{"compound": "AlBP2", "space_group": "R3m", "method": "GGA-PBEsol", "calculated band gap [eV]": 0.34}
{"compound": "Cu2HgTiSSe3", "space_group": "Cm", "method": "HISS+SOC", "calculated band gap [eV]": 1.40}
{"compound": "Ga2AlAs3", "space_group": "P3m1", "system": "+1.2% biaxial strain in the (0001) plane", "method": "DD-PBE0", "calculated band gap [eV]": 1.06}
{"compound": "BaMg2Sb2", "space_group": "I4/mmm", "method": "TASK", "calculated band gap [eV]": 1.31}
{"compound": "digallium pentatelluride", "space_group": "Cmc21", "expt.": "Ga2Te5 (I4/m): smallest direct gap 1.36 eV (film, optical absorption corrected for scattering)", "method": "DD-RSH-CAM", "calculated band gap [eV]": 1.17}
{"compound": "L10 VPt", "system": "under uniaxial strain of -1% in the [001] direction", "method": "GGA-PBEsol", "calculated band gap [eV]": 0.00}
{"compound": "BaMgHg2Al2", "space_group": "P-3m1", "system": "on the lattice of BaMgAu2Al2", "method": "r2SCAN+SOC", "calculated band gap [eV]": 0.00}
{"compound": "Ba2NF", "space_group": "R-3m", "method": "GW (G₀W₀@PBE)", "calculated band gap [eV]": 1.88}